DFT-r2SCAN run on Na₄SrSi₃O₉ (space group R32, rhombohedral) (remark: has imaginary modes) finished: electronic permittivity = 2.51, refractive index = 1.59, birefringence = 0.007, reflectance below the gap = 0.051, electronic polarisability = 17.6 Å³ per formula unit, highest polar longitudinal frequency = 1137 cm-1
DFT-HSE06 run on Ba₃(BO₃)₂ (space group R-3c, rhombohedral) finished: electronic permittivity = 3.00, refractive index = 1.73, birefringence = 0.141, reflectance below the gap = 0.072, electronic polarisability = 16.9 Å³ per formula unit; vs observed: Ba3(BO3)2 (phase not stated): refractive index = 1.756 (at 589 nm, least principal value)
DFT-r2SCAN run on KGa₃ (space group I-4m2, tetragonal) finished: highest phonon frequency = 286 cm-1, highest longitudinal phonon frequency at gamma = 285 cm-1, mean phonon frequency = 130 cm-1, Debye temperature of the mean phonon frequency = 249 K, widest phonon gap = 26 cm-1, zero point energy = 24.1 meV/atom
DFT-r2SCAN run on L21 Ru₂MnGe finished: highest phonon frequency = 293 cm-1, mean phonon frequency = 193 cm-1, Debye temperature of the mean phonon frequency = 371 K, widest phonon gap = 25 cm-1, zero point energy = 36.0 meV/atom, isochoric specific heat at 298 K = 0.280 J/(g K)
r²SCAN with spin–orbit coupling run on ZnSnF₆ (space group R-3, rhombohedral), p-type transport finished: Seebeck coefficient at 600 K (doping 1e+18 per cm³) = 842 μV/K, Seebeck coefficient at 600 K (doping 1e+19 per cm³) = 644 μV/K, Seebeck coefficient at 600 K (doping 1e+20 per cm³) = 445 μV/K, Seebeck coefficient at 600 K (doping 1e+21 per cm³) = 245 μV/K
DFT-r2SCAN run on chalcopyrite ZnSiP₂ (space group I-42d, tetragonal) finished: mean static permittivity = 11.2, mean polar phonon = 51 meV, mean phonon = 36 meV; vs observed: static permittivity = 11.52 (average over crystal directions)
r²SCAN with spin–orbit coupling run on Cu2HgSiTe3Se (space group Cm), holes (remark: The undoped crystal's own electrons and holes change the coefficient by 10 μV/K or more up to 10¹⁸ per cm³ at 300 K, up to 10¹⁹ at 600 K and up to 10²⁰ at 900 K, and the second set's often at heavier doping and lower temperature too. Those values, of which some even have their sign reversed, hang on the gap, and on giving electrons and holes the same relaxation time. r2SCAN usually makes a gap too narrow. HSE06 gives these bands a gap of 0.59 eV) finished: Seebeck coefficient at 900 K (doping 1e+18 per cm³) = -60 μV/K, Seebeck coefficient at 900 K (doping 1e+19 per cm³) = -8 μV/K, Seebeck coefficient at 900 K (doping 1e+20 per cm³) = 195 μV/K, Seebeck coefficient at 900 K (doping 1e+21 per cm³) = 119 μV/K
r²SCAN with spin–orbit coupling run on orthorhombic GeSe (remark: The undoped crystal's own electrons and holes change the coefficient by 10 μV/K or more up to 10¹⁸ per cm³ at 900 K, and the second set's often at heavier doping and lower temperature too. Those values hang on the gap, and on giving electrons and holes the same relaxation time. r2SCAN usually makes a gap too narrow. HSE06 gives these bands a gap of 1.34 eV) finished: undoped Seebeck coefficient with scattering by density of states (600 K) = -739 μV/K, undoped Seebeck coefficient with scattering by density of states (900 K) = -470 μV/K